Calculated properties

| formula | space group | system | method | remark | result | experimental value |
|---|---|---|---|---|---|---|
| Nb3TeS5 | P31m | - | r2SCAN+D3(BJ) | - | DOS within ~0.2 eV of E_F 0.598 states/eV per atom | - |
| PbPd2 | No. 194 | (0001) plane strained biaxially by +1% | MS-B86bl | doubtful: the average over energy may be far from the value at the Fermi level itself, and can even change the other way | DOS within ~0.2 eV of E_F 0.490 states/eV per atom | - |
| Co2YCaSi | No. 44 | fixed CaYCo2Ga cell | vdW-DF-cx | - | DOS within ~0.2 eV of E_F 0.939 states/eV per atom | - |
| In4Rh2IrBa | No. 166 | (11-20) plane strained biaxially by +3% | optB88-vdW | - | DOS within ~0.2 eV of E_F 0.550 states/eV per atom | - |
| Al5CuIrNb | No. 156 | - | r2SCAN | - | DOS within ~0.2 eV of E_F 0.442 states/eV per atom | - |
| L10 PtFe | No. 123 | - | PBEsol | - | DOS within ~0.2 eV of E_F 0.639 states/eV per atom; mean Fermi speed 5.038 10⁵ m/s; spin polarization P close to the Fermi level -35.83 %; largest on-site spin moment 2.834 μ_B; spin-orbit-induced magnetic anisotropy energy (positive for an easy axis) 1.464 meV per atom; magneto-crystalline anisotropy energy (MAE) per volume (positive values favour an easy axis) 17.51 MJ/m³ | ordered moment 2.8 μB (for Fe, by neutron diffraction, on a bulk sample); PtFe (face-centered tetragonal, P4/mmm): magnetic anisotropy constant 7 MJ/m³ |
| Pd3Pt3Y2 | No. 47 | - | PBEsol | - | DOS within ~0.2 eV of E_F 0.719 states/eV per atom | - |
| AlCr4Mn | No. 216 | fixed WCr4Al cell | PBEsol | - | DOS within ~0.2 eV of E_F 0.842 states/eV per atom; spin polarization P close to the Fermi level 30.68 %; largest on-site spin moment 2.077 μ_B | - |
| IrRhSi2 | P21/m | +1% biaxial strain in the (010) plane, other dimensions held | PBEsol | doubtful: the average over energy may be far from the value at the Fermi level itself, and can even change the other way | DOS within ~0.2 eV of E_F 0.336 states/eV per atom | - |
| Ir4FeSr2Ge3 | No. 115 | under uniaxial strain of +1.5% in the [110] direction | PBEsol | - | DOS within ~0.2 eV of E_F 0.572 states/eV per atom; spin polarization P close to the Fermi level -33.32 %; largest on-site spin moment 2.725 μ_B; energy relative to the unstrained structure 1.805 meV per atom; uniaxial stress (tension positive) 2.184 GPa | - |
| TiS | No. 187 | at p = 8 GPa | GW (G0W0 from PBE) | - | DOS within ~0.2 eV of E_F 0.128 states/eV per atom | - |
| Nb3TaAsP3 | No. 8 | at p = 5 GPa | optB88-vdW | - | DOS within ~0.2 eV of E_F 0.141 states/eV per atom | - |